| Crystal | Symmetry | Case | Theory | Remark | Result | measured |
|---|---|---|---|---|---|---|
| boron phosphide (BP) | P$\bar{6}$m2, #187 | uniaxially strained by -3% along [1$\bar{1}$00] | rVV10 | without LO-TO splitting | highest optical phonon frequency at Γ 1006 cm⁻¹ | unstrained BP (zinc blende, F-43m): highest zone-centre phonon 794 cm⁻¹ (300 K, Raman scattering) |
| germanium tetrafluoride (GeF$_{4}$) | I$\bar{4}$3m, #217 | at p = 2 GPa | vdW-DF3-opt1 | - | lowest zone-center optical phonon frequency (negative if imaginary) 158.5 cm⁻¹ | - |
| SrAg$_{2}$Au$_{2}$ | I4/mmm, #139 | - | DFT-PBEsol | - | calculated E$_{gap}$ 0.00 eV | - |
| ZrRuFeGe | F$\bar{4}$3m, #216 | - | AM05 | - | lowest zone-center optical phonon frequency (negative if imaginary) 192.7 cm⁻¹ | - |
| Ta2Pt | I4/mmm | - | HSE12s | - | calculated E$_{gap}$ 0.00 eV | - |
| Be$_{2}$HgZnSe$_{4}$ | Cm, #8 | - | EV93 | - | directionally averaged hole effective mass (harmonic mean) 0.396 m₀ | - |
| ordered CdS$_{0.4}$Se$_{0.6}$ | R3m, #160 | biaxial ε$_{∥}$ = -1%, (0001) plane | PET-OMat-S (machine-learned potential) | - | energy relative to the unstrained structure 1.439 meV/atom; mean biaxial stress (tension positive) -0.839 GPa | - |
| fluorite-type BaBr2 | Fm-3m | - | hybrid DFT (HSE06) | - | cell volume per atom 38.4 Å3/atom | BaBr2 (Pnma): volume 33.90 Å³/atom (diffraction) |
| AgV2Ga4 | I4/mmm | - | r²SCAN+rVV10 | - | cell volume per atom 15.4 Å3/atom | - |
| AuInSe2 | R3m | on the lattice of TlInSe2 | WC | - | mean density of states in a window of roughly ±0.2 eV centred on E$_{F}$ 0.334 states/eV per atom; mean carrier speed at the Fermi energy 4.740 10⁵ m/s | - |
| Ba$_{2}$HgCu | R3m, #160 | - | DFT (LDA) | doubtful: it includes the strain energy of another functional's geometry | enthalpy of formation -0.22 eV per atom | - |
| La$_{2}$Pd$_{3}$ | Immm, #71 | - | hybrid DFT (HSE06) | - | cell volume per atom 22.6 Å3/atom | - |
| In$_{5}$Al$_{2}$P$_{4}$As$_{3}$ | R3m, #160 | biaxial ε$_{∥}$ = +2.4%, (0001) plane | HISS | - | calculated E$_{g}$^dir 1.651 eV; energy relative to the unstrained structure 13.91 meV/atom; mean biaxial stress (tension positive) 3.616 GPa | - |
| TaAgNi$_{2}$ | I4/mmm, #139 | - | MACE-MPA-0 (machine-learned potential) | - | enthalpy of formation 0.01 eV per atom | - |
| GaAlB2N4 | Amm2 | +0.8% biaxial strain in the (001) plane | DFT-PBEsol | - | cell volume per atom 8.3 Å3/atom | - |
| SnPbGe2 | Pmc21 | - | hybrid DFT (HSE06) | - | cell volume per atom 30.2 Å3/atom | - |